With r²SCAN, we obtain for NbW3CN3 (space group P3m1, #156) an atomic volume of 10.4 Å³/atom.
Calculations on LiZnSO4F (space group C2/c) with PBEsol (remark: without LO-TO splitting) yield a maximum zone-center phonon frequency (no LO-TO splitting) of 1132 cm^-1.
Calculations on MgZn2O3 (space group P3m1, #156) with rigid-ion Morse (force field) yield an atomic volume of 11.8 Å³/atom.
Calculations on BiSbP2S2 (space group P1, #1) with rVV10 yield a computed Eg of 0.58 eV.
With mBEEF, we obtain for half-Heusler TiPtGe (space group F-43m) (-1.6% biaxial strain in the (001) plane) a strain energy of 6.192 meV per atom and a direction-averaged in-plane stress σip (positive for tension) of -3.544 GPa.
Calculations on GdYMn2Fe2Si4 (space group C222, #21) with PBEsol yield a net magnetization of 1.25 μ_B/atom.
With PBEsol, we obtain for TlInCd2F4Cl2 (space group I4mm, #107) (remark: without LO-TO splitting) a maximum zone-center phonon frequency (no LO-TO splitting) of 404 cm^-1.
With r2SCAN0+SOC, we obtain for NaLaLi2Cl6 (space group R3, #146) a computed Eg of 7.54 eV.
With DD-r2SCANH, we obtain for KCaBr3 (space group Cmcm, #63) (-0.75% biaxial strain parallel to (001)) a computed minimum direct energy gap of 7.412 eV.
With r²SCAN, we obtain for LaCoRh (space group Imma, #74) (remark: not the ground state) a net magnetization of 0.50 μ_B/atom.
Calculations on KTe (space group Pbam, #55) (under biaxial strain of -2.4% in the (001) plane, other dimensions fixed) with r²SCAN yield a minimum optical phonon frequency ω_min at the Γ point (imaginary modes negative) of 27.00 cm^-1.
Calculations on ZrRh2Pd (space group P4/mmm, #123) with PBEsol yield a computed Eg of 0.00 eV.
Calculations on Pt2Si3Ge (space group Pm) with PBEsol yield an atomic volume of 16.2 Å³/atom.
Calculations on Ag2B2SeTe3 (space group C2, #5) (+1.5% biaxial strain parallel to (001)) with r²SCAN yield a minimum optical phonon frequency ω_min at the Γ point (imaginary modes negative) of 27.79 cm^-1, a direction-averaged optical dielectric constant of 9.769 and a directionally averaged long-wavelength refractive index of 3.126.
Calculations on InGaAl2Sb4 (space group P-4m2) with HSE06 yield a computed Eg of 1.14 eV.
Calculations on GaSc2AlN4 (space group Cm, #8) with rVV10 (remark: doubtful: it includes the strain energy of another functional's geometry) yield a formation energy referenced to the C2/m phases of GaAl3N4 and GaSc3N4 of 51.48 meV per atom.
Calculations on FePdRhGe (space group F-43m, #216) with r²SCAN yield a net magnetization of 0.88 μ_B/atom.
Calculations on ScAuO2 (space group P63/mmc) (+0.5% biaxial strain in the (0001) plane) with PBEsol (remark: doubtful) yield a me* of 0.63 m₀.
With vdW-DF3-opt1, we obtain for NbMo2Se2Te4 (space group P3m1) (at 4.5 GPa) a D(E) averaged from about 0.2 eV below to about 0.2 eV above EF of 0.398 states/eV per atom.
With HSE06, we obtain for Ti2NbGa (space group Fm-3m) (remark: doubtful: it includes the strain energy of another functional's geometry) a ΔEf of -0.26 eV atom⁻¹.
With r²SCAN, we obtain for Ag2FeSnS4 (space group Fmm2, #42) an atomic volume of 22.8 Å³/atom. Experimentally, Ag2FeSnS4 (I-42m) has a volume of 22.57 Å³/atom (diffraction).
Calculations on B2 TiCo (space group Pm-3m, #221) (under +2.25% shear between [001] and [110]) with r²SCAN yield a minimum optical phonon frequency ω_min at the Γ point (imaginary modes negative) of 236.7 cm^-1.
With HSE06, we obtain for m-LiMnO2 (remark: not the ground state) a minimum optical phonon frequency ω_min at the Γ point (imaginary modes negative) of 86.90 cm^-1.
Calculations on GaAlIn2NAs3 (space group Pmm2, #25) with HSE06 yield a computed Eg of 0.00 eV.